Calculated properties

HSE06 predicts that Bi₃InS₆ (No. 36) has a calculated electronic band gap of 2.1 eV.
HSE06 gives NaBaAsO₄ (No. 156) a calculated electronic band gap of 5.6 eV.
r2SCAN predicts that CmAg5 (F-43m) has a calculated electronic band gap of 0.0 eV.
r2SCAN gives Ca₂CuIrN₂ (No. 47) a calculated electronic band gap of 0.0 eV.
r²SCAN+U predicts that KVO₂Cl (No. 11) has a calculated electronic band gap of 1.9 eV.
Measurements on RbIO3 (R3m) find a band gap of 4.0 eV (powder). HSE06 gives RbIO3 (R3m) a calculated electronic band gap of 4.0 eV.
HSE06 gives MgV₄O₈F₄ (No. 1) a calculated electronic band gap of 2.4 eV.
HSE06 gives K2NbO2F3 (Pnma) a calculated electronic band gap of 4.8 eV.
r2SCAN predicts that SrTaF₇ (No. 11) has a calculated electronic band gap of 6.3 eV.
HSE06 gives BaCa2Ti2H14 (I4/mmm) a calculated electronic band gap of 2.3 eV.
HSE06 gives Y₂CoAlO₆ (No. 14) a calculated electronic band gap of 4.2 eV.
r2SCAN predicts that Na₃Sr₂PaO₆ (No. 12) has a calculated electronic band gap of 3.9 eV.
HSE06 predicts that SrAcAl₃O₇ (No. 35) has a calculated electronic band gap of 5.8 eV.
HSE06 predicts that BiRh₃O₆ (No. 65) has a calculated electronic band gap of 0.0 eV.
HSE06 predicts that Ba₂PtSi (No. 11) has a calculated electronic band gap of 0.0 eV.
r²SCAN+rVV10 predicts that Pb₂PtCl₆ (No. 14) has a calculated electronic band gap of 2.3 eV.
HSE06 gives CsYBe₂Br₈ (No. 148) a calculated electronic band gap of 4.4 eV.
HSE06 gives Gd2Bi2O7 (Fd-3m) a calculated electronic band gap of 0.0 eV.
HSE06 gives SrYPuO6 (P-31c) a calculated electronic band gap of 3.2 eV.
HSE06 gives Ba₂AlNbS₆ (No. 166) a calculated electronic band gap of 0.8 eV.
HSE06 gives Rb₅AuBr₄ (No. 139) a calculated electronic band gap of 3.4 eV.
HSE06 predicts that MnFe₂Cl₈ (No. 12) has a calculated electronic band gap of 2.9 eV.
HSE06 predicts that Rh₂O₂F₃ (No. 15) has a calculated electronic band gap of 0.0 eV.
HSE06 gives orthorhombic perovskite CaOsO₃ a calculated electronic band gap of 0.2 eV.
HSE06 gives KNb₁₃O₃₃ (No. 12) a calculated electronic band gap of 3.2 eV.
HSE06 predicts that W(BO₃)₂ (No. 12) has a calculated electronic band gap of 3.0 eV.
HSE06 predicts that Na₄BiInO₆ (No. 5) has a calculated electronic band gap of 3.0 eV.
r2SCAN predicts that La₂InSi₂ (No. 127) has a calculated electronic band gap of 0.0 eV.
HSE06 gives CuAuTe₂ (No. 122) a calculated electronic band gap of 0.0 eV.
HSE06 predicts that Ba₃Sc₂AmO₉ (No. 164) has a calculated electronic band gap of 1.7 eV.
HSE06 predicts that CaLaAuTe₃ (No. 11) has a calculated electronic band gap of 0.9 eV.
r2SCAN predicts that TaPd₈Al₂ (No. 12) has a calculated electronic band gap of 0.0 eV.